HSE06 hybrid DFT gives HfSe2I2 [C2/m, no. 12] a computed least direct gap of 2.31 eV, a computed band gap with spin-orbit coupling of 2.17 eV, a density of 5.22 g/cm³ and an energy above competing phases of 0 meV/atom.

r2SCANh predicts that Bi4HfSi5O18 [Pm, no. 6] (treated as non-magnetic) has a computed least direct gap of 5.03 eV and a density of 6.08 g/cm³.

HSE06+D3 gives Ca2CdP2 [Cmc21] a computed least direct gap of 2.13 eV, a computed band gap with spin-orbit coupling of 1.88 eV, a density of 3.79 g/cm³ and an energy above competing phases of -29 meV/atom. As measured, Ca2CdP2 (Cmc21) has an optical gap of 1.98 eV (at an unstated temperature, by optical measurements).

HSE06 hybrid DFT gives icosahedral boron arsenide (B6As) a computed least direct gap of 3.58 eV. As measured, B6As (R-3m) has a smallest direct gap of 3.46 eV (film, room-temperature spectroscopic ellipsometry).

HSE06 hybrid DFT predicts that ordered Hg0.4Cd0.4Zn0.2Te [I-4m2, no. 119] has a computed least direct gap of 0.88 eV.

r2SCAN+U+rVV10 predicts that Cs6Mn3Cl14 [P3] has a computed least direct gap of 0.39 eV and a computed band gap with spin-orbit coupling of 0.39 eV.

HSE06 hybrid DFT gives Ca2MoO4 [Pbca, no. 61] a computed least direct gap of 1.75 eV and a computed band gap with spin-orbit coupling of 1.68 eV.

HSE06 hybrid DFT predicts that SrYCuTe3 [Cmcm, no. 63] has a computed least direct gap of 1.55 eV, a computed band gap with spin-orbit coupling of 1.03 eV, a density of 5.76 g/cm³ and an energy above competing phases of -19 meV/atom.

HSEsol gives ordered Ga0.5Al0.5Sb [R3m, no. 160] a computed least direct gap of 1.04 eV, a density of 4.97 g/cm³ and an energy above competing phases of 3 meV/atom.

r2SCANh gives SrPtTeO6 [P312] a computed least direct gap of 3.82 eV, a computed band gap with spin-orbit coupling of 3.62 eV, a density of 6.62 g/cm³ and an energy above competing phases of -58 meV/atom.

HSE06 hybrid DFT gives Ba2PO3N [Pnma, no. 62] a computed least direct gap of 4.94 eV and a computed band gap with spin-orbit coupling of 4.94 eV.

HSE06 hybrid DFT predicts that CuMg2GaS4 [Pmn21, no. 31] has a computed least direct gap of 3.08 eV and a computed band gap with spin-orbit coupling of 3.07 eV.

r2SCAN0 predicts that SnGeF6 [Fm-3m] has a computed least direct gap of 6.69 eV, a density of 3.48 g/cm³ and an energy above competing phases of 46 meV/atom.

HSE06 hybrid DFT predicts that kesterite Ag2ZnGeS4 [I-4] has a computed least direct gap of 2.17 eV, a computed band gap with spin-orbit coupling of 2.16 eV, a density of 4.59 g/cm³ and an energy above competing phases of -19 meV/atom. As measured, Ag2ZnGeS4 (tetragonal) has a density of 4.6799 g/cm³ (calculated from X-ray lattice parameters). As measured, Ag2ZnGeS4 (tetragonal, I-42m) has a band gap of 2.5 eV.

HSE06 hybrid DFT gives NdNbO4 [C2/c] (remark: 4f levels left out) a computed least direct gap of 5.36 eV and a computed band gap with spin-orbit coupling of 5.28 eV.

HSE06 hybrid DFT predicts that PbTm2S4 [Pnma] (remark: 4f levels left out) has a computed least direct gap of 3.17 eV and a computed band gap with spin-orbit coupling of 2.69 eV.

HSE06 hybrid DFT gives BaLu2Te4 [Pnma, no. 62] a computed least direct gap of 1.33 eV.

HSE06 hybrid DFT gives Ba2Sc2O5 [Ima2, no. 46] a computed least direct gap of 4.31 eV, a density of 5.05 g/cm³ and an energy above competing phases of 23 meV/atom.

HSE06 hybrid DFT gives PdSnS [P213, no. 198] a computed least direct gap of 0.69 eV and a computed band gap with spin-orbit coupling of 0.31 eV.

HSE06 hybrid DFT gives Li2SrSiO4 [P3121, no. 152] a computed least direct gap of 6.69 eV, a computed band gap with spin-orbit coupling of 6.48 eV, a density of 3.56 g/cm³ and an energy above competing phases of -23 meV/atom.

HSE06 hybrid DFT predicts that CdGaSbTe [I212121, no. 24] has a computed least direct gap of 1.05 eV and a computed band gap with spin-orbit coupling of 0.81 eV.

HSE06 hybrid DFT gives Na2Mg3I8 [R-3m, no. 166] a computed least direct gap of 4.22 eV.

HSE06 hybrid DFT gives pyrochlore Cd2Sb2O7 a computed least direct gap of 2.44 eV.

HSE06 hybrid DFT gives Ca3PI3 [I4132, no. 214] a computed least direct gap of 2.97 eV and a computed band gap with spin-orbit coupling of 2.90 eV.